First-principles data

Compound  Symmetry  Theory  Remark  Result  expt.
ordered Mg0.5Hg0.5O  R-3m  r2SCAN meta-GGA  -  ω_max 754 1/cm; frequency of the uppermost LO branch as q → 0 744 1/cm; phonon band centre 320 1/cm; first-moment Debye temperature 615 K; largest gap in the phonon spectrum 130 1/cm; zero-point vibrational energy 59.6 meV per atom  -
Ba7Rh(BO3)6  R-3  r2SCAN meta-GGA  -  ω_max 1346 1/cm; frequency of the uppermost LO branch as q → 0 1341 1/cm; phonon band centre 445 1/cm; first-moment Debye temperature 854 K; largest gap in the phonon spectrum 185 1/cm; zero-point vibrational energy 82.8 meV per atom  -
BaCo3V2O8(OH)2  R-3m  r2SCAN+U  has imaginary modes  ω_max 3224 1/cm; frequency of the uppermost LO branch as q → 0 3224 1/cm  -
Sr2Pd2Al  Fdd2  r2SCAN meta-GGA  -  ω_max 309 1/cm; phonon band centre 123 1/cm; first-moment Debye temperature 236 K; largest gap in the phonon spectrum 56 1/cm; zero-point vibrational energy 22.9 meV per atom; specific heat at constant volume at 298 K 0.290 J/g·K  -
perovskite RbMnF3  Pm-3m  r2SCAN+U  -  ω_max 487 1/cm; frequency of the uppermost LO branch as q → 0 460 1/cm; phonon band centre 197 1/cm; first-moment Debye temperature 378 K; largest gap in the phonon spectrum 33 1/cm; zero-point vibrational energy 36.6 meV per atom  Debye temperature 375 K (300 K, from elastic constants)
Mg3ZnO4  Cmmm  r2SCAN meta-GGA  -  ω_max 686 1/cm; frequency of the uppermost LO branch as q → 0 686 1/cm; phonon band centre 368 1/cm; first-moment Debye temperature 706 K; largest gap in the phonon spectrum 0 1/cm; zero-point vibrational energy 68.4 meV per atom  -
Na4CuAuAs2  C2/m  r2SCAN meta-GGA  -  ω_max 284 1/cm; frequency of the uppermost LO branch as q → 0 284 1/cm; phonon band centre 135 1/cm; first-moment Debye temperature 260 K; largest gap in the phonon spectrum 41 1/cm; zero-point vibrational energy 25.2 meV per atom  -
YWB4  Pbam  r2SCAN meta-GGA  -  ω_max 882 1/cm; phonon band centre 471 1/cm; first-moment Debye temperature 904 K; largest gap in the phonon spectrum 96 1/cm; zero-point vibrational energy 87.7 meV per atom; specific heat at constant volume at 298 K 0.309 J/g·K  -
NaLuS2  R-3m  r2SCAN meta-GGA  -  ω_max 312 1/cm; frequency of the uppermost LO branch as q → 0 312 1/cm; phonon band centre 183 1/cm; first-moment Debye temperature 351 K; largest gap in the phonon spectrum 0 1/cm; zero-point vibrational energy 34.0 meV per atom  -
Cu3B7O13Br  F-43c  r2SCAN meta-GGA  -  ω_max 1277 1/cm; phonon band centre 608 1/cm; first-moment Debye temperature 1167 K; largest gap in the phonon spectrum 15 1/cm; zero-point vibrational energy 113.1 meV per atom; specific heat at constant volume at 298 K 0.589 J/g·K  -
Ba4HfRu3O12  R-3m  r2SCAN meta-GGA  -  ω_max 810 1/cm; phonon band centre 301 1/cm; first-moment Debye temperature 578 K; largest gap in the phonon spectrum 102 1/cm; zero-point vibrational energy 56.0 meV per atom; specific heat at constant volume at 298 K 0.332 J/g·K  -
Lu(SeO3)Cl  Pnma  r2SCAN meta-GGA  -  ω_max 908 1/cm; frequency of the uppermost LO branch as q → 0 908 1/cm; phonon band centre 308 1/cm; first-moment Debye temperature 591 K; largest gap in the phonon spectrum 95 1/cm; zero-point vibrational energy 57.3 meV per atom  -
AgTa3O8  Ibam  r2SCAN meta-GGA  -  ω_max 890 1/cm; phonon band centre 363 1/cm; first-moment Debye temperature 697 K; largest gap in the phonon spectrum 0 1/cm; zero-point vibrational energy 67.6 meV per atom; specific heat at constant volume at 298 K 0.290 J/g·K  -
BaSrMnO4  I4mm  r2SCAN+U  -  ω_max 708 1/cm; frequency of the uppermost LO branch as q → 0 603 1/cm; phonon band centre 293 1/cm; first-moment Debye temperature 563 K; largest gap in the phonon spectrum 55 1/cm; zero-point vibrational energy 54.6 meV per atom  -
TaIr7  Fm-3m  r2SCAN meta-GGA  -  ω_max 205 1/cm; phonon band centre 142 1/cm; first-moment Debye temperature 272 K; largest gap in the phonon spectrum 0 1/cm; zero-point vibrational energy 26.3 meV per atom; specific heat at constant volume at 298 K 0.126 J/g·K  -
Ga2O(PO4)  P-1  r2SCAN meta-GGA  -  ω_max 1207 1/cm; frequency of the uppermost LO branch as q → 0 1207 1/cm; phonon band centre 461 1/cm; first-moment Debye temperature 884 K; largest gap in the phonon spectrum 141 1/cm; zero-point vibrational energy 85.7 meV per atom  -
MgWO4 (magnesium tungstate)  P2/c  r2SCAN meta-GGA  -  ω_max 930 1/cm; frequency of the uppermost LO branch as q → 0 929 1/cm; phonon band centre 407 1/cm; first-moment Debye temperature 780 K; largest gap in the phonon spectrum 0 1/cm; zero-point vibrational energy 75.6 meV per atom  -
Mg2CdSeS2  Cmc21  r2SCAN+rVV10  -  ω_max 402 1/cm; frequency of the uppermost LO branch as q → 0 402 1/cm; phonon band centre 207 1/cm; first-moment Debye temperature 396 K; largest gap in the phonon spectrum 8 1/cm; zero-point vibrational energy 38.4 meV per atom  -
Gd4Zr3O12  P1  r2SCAN meta-GGA  -  ω_max 708 1/cm; frequency of the uppermost LO branch as q → 0 704 1/cm; phonon band centre 324 1/cm; first-moment Debye temperature 622 K; largest gap in the phonon spectrum 30 1/cm; zero-point vibrational energy 60.3 meV per atom  -
BaLu2O4  Cmcm  r2SCAN meta-GGA  -  ω_max 607 1/cm; frequency of the uppermost LO branch as q → 0 607 1/cm; phonon band centre 269 1/cm; first-moment Debye temperature 517 K; largest gap in the phonon spectrum 14 1/cm; zero-point vibrational energy 50.1 meV per atom  -
MnTa2S5  Cmcm  r2SCAN+rVV10  has imaginary modes; may be too low, without LO-TO splitting  ω_max 403 1/cm  -
Ba2SrUO6  P2_1/c  r2SCAN meta-GGA  -  ω_max 713 1/cm; phonon band centre 251 1/cm; first-moment Debye temperature 482 K; largest gap in the phonon spectrum 68 1/cm; zero-point vibrational energy 46.7 meV per atom; specific heat at constant volume at 298 K 0.308 J/g·K  -
rock-salt yttrium nitride  -  r2SCAN meta-GGA  -  ω_max 576 1/cm; frequency of the uppermost LO branch as q → 0 553 1/cm; phonon band centre 296 1/cm; first-moment Debye temperature 568 K; largest gap in the phonon spectrum 0 1/cm; zero-point vibrational energy 55.0 meV per atom  -
BaZn2(PO4)2  P2_1/c  r2SCAN meta-GGA  -  ω_max 1151 1/cm; frequency of the uppermost LO branch as q → 0 1151 1/cm; phonon band centre 445 1/cm; first-moment Debye temperature 853 K; largest gap in the phonon spectrum 301 1/cm; zero-point vibrational energy 82.7 meV per atom  -
BaSc(PO4)2  P-3m1  r2SCAN meta-GGA  has imaginary modes; may be too low, without LO-TO splitting  ω_max 1091 1/cm  -
InZr3F15  R-3c  r2SCAN meta-GGA  -  ω_max 642 1/cm; phonon band centre 294 1/cm; first-moment Debye temperature 565 K; largest gap in the phonon spectrum 33 1/cm; zero-point vibrational energy 54.8 meV per atom; specific heat at constant volume at 298 K 0.584 J/g·K  -
marcasite-type iron diphosphide  Pnnm  r2SCAN meta-GGA  -  ω_max 504 1/cm; frequency of the uppermost LO branch as q → 0 498 1/cm; phonon band centre 339 1/cm; first-moment Debye temperature 650 K; largest gap in the phonon spectrum 0 1/cm; zero-point vibrational energy 63.0 meV per atom  -
SiF4 (silicon tetrafluoride)  I-43m  r2SCAN+rVV10  -  ω_max 1052 1/cm; frequency of the uppermost LO branch as q → 0 1052 1/cm; phonon band centre 397 1/cm; first-moment Debye temperature 761 K; largest gap in the phonon spectrum 379 1/cm; zero-point vibrational energy 73.8 meV per atom  -
CrWF6  R-3  r2SCAN+U  -  ω_max 669 1/cm; frequency of the uppermost LO branch as q → 0 665 1/cm; phonon band centre 305 1/cm; first-moment Debye temperature 585 K; largest gap in the phonon spectrum 79 1/cm; zero-point vibrational energy 56.7 meV per atom  -
D022 titanium trialuminide  -  r2SCAN meta-GGA  -  ω_max 392 1/cm; phonon band centre 265 1/cm; first-moment Debye temperature 508 K; largest gap in the phonon spectrum 0 1/cm; zero-point vibrational energy 49.2 meV per atom; specific heat at constant volume at 298 K 0.673 J/g·K  Debye temperature 681 K (single crystal, 295 K, from elastic constants, ultrasonic velocities)
Sr2AlSbTe5  Cmc2_1  r2SCAN+rVV10  -  ω_max 354 1/cm; frequency of the uppermost LO branch as q → 0 354 1/cm; phonon band centre 113 1/cm; first-moment Debye temperature 217 K; largest gap in the phonon spectrum 95 1/cm; zero-point vibrational energy 21.0 meV per atom  -
ordered Zr0.25Ti0.75N  Pm-3m  r2SCAN meta-GGA  -  ω_max 722 1/cm; phonon band centre 363 1/cm; first-moment Debye temperature 696 K; largest gap in the phonon spectrum 145 1/cm; zero-point vibrational energy 67.5 meV per atom; specific heat at constant volume at 298 K 0.524 J/g·K  -